DFT results

nickel dichloride (NiCl2), atomically thin sheet, isotropic in-plane strain of +2.4%; PBE+U (remark: without LO-TO splitting); highest Γ-point phonon frequency: 273 cm^-1
Au1 Cu1 In1 Sn1 (P3m1); MACE-MPA-0 (machine-learned potential) (remark: without LO-TO splitting); highest Γ-point phonon frequency: 183 cm^-1
Cs1 H4 Li1 O5 S1 (Cm), (001) in-plane biaxial strain of -3%; GGA-PBE (remark: without LO-TO splitting); highest Γ-point phonon frequency: 3316 cm^-1
C2 Si1 Ti1 (P3m1); MACE-MPA-0+D3(BJ) (machine-learned potential) (remark: without LO-TO splitting); highest Γ-point phonon frequency: 716 cm^-1
Cl6 Cs2 In1 Li1 (Fm-3m); GGA-PBE (remark: without LO-TO splitting); highest Γ-point phonon frequency: 260 cm^-1 [lab value: Cl6 Cs2 In1 Li1 (R-3m): highest zone-centre phonon = 321 cm⁻¹ (powder, Raman)]
Br1 Cl5 Cs2 Pb2 (Cmmm); PET-OMat-S (machine-learned potential) (remark: without LO-TO splitting); highest Γ-point phonon frequency: 227 cm^-1
Ge1 Si4 Sn1 (Imm2), (001)-plane biaxial strain: -2.25%, cell clamped out of plane; GFN1-xTB (tight binding) (remark: without LO-TO splitting); highest Γ-point phonon frequency: 502 cm^-1
LaPb2NbO6 (P4/mmm); SevenNet-0 (machine-learned potential) (remark: without LO-TO splitting); highest Γ-point phonon frequency: 765 cm^-1
In3 Ni2 (P-3m1), (0001) in-plane biaxial strain of -1%; PET-OMat-S (machine-learned potential) (remark: without LO-TO splitting); highest Γ-point phonon frequency: 205 cm^-1
Na1 O1 Tl1 (P6_3mc); GGA-PBEsol (remark: without LO-TO splitting); highest Γ-point phonon frequency: 421 cm^-1
B2 Co1 Pd1 (I-4m2); PET-OMat-S (machine-learned potential) (remark: without LO-TO splitting); highest Γ-point phonon frequency: 711 cm^-1
Al1 As4 Ga3 (P3m1), -1.5% axial strain in the [0001] direction; GGA-PBEsol (remark: without LO-TO splitting); highest Γ-point phonon frequency: 371 cm^-1
CdZnS2 (P-4m2), at 1.5 GPa; GGA-PBEsol (remark: without LO-TO splitting); highest Γ-point phonon frequency: 315 cm^-1
Au1 Co1 Sn2 (Pmma); PET-OMat-S (machine-learned potential) (remark: without LO-TO splitting); highest Γ-point phonon frequency: 243 cm^-1
monoclinic indium(II) selenide, (010) in-plane biaxial strain of +1.5%; PBE+D3(BJ) (remark: without LO-TO splitting); highest Γ-point phonon frequency: 204 cm^-1 [lab value: unstrained InSe (γ (3R), R3m): highest zone-centre phonon = 225 cm⁻¹ (single crystal, A1 nonpolar mode, Raman scattering)]
zinc(II) oxide (ZnO); PET-OMat-S (machine-learned potential) (remark: without LO-TO splitting); highest Γ-point phonon frequency: 512 cm^-1 [lab value: highest zone-centre phonon = 552 cm⁻¹ (the silent B1 mode, at 10 K, by inelastic neutron scattering, on a single crystal)]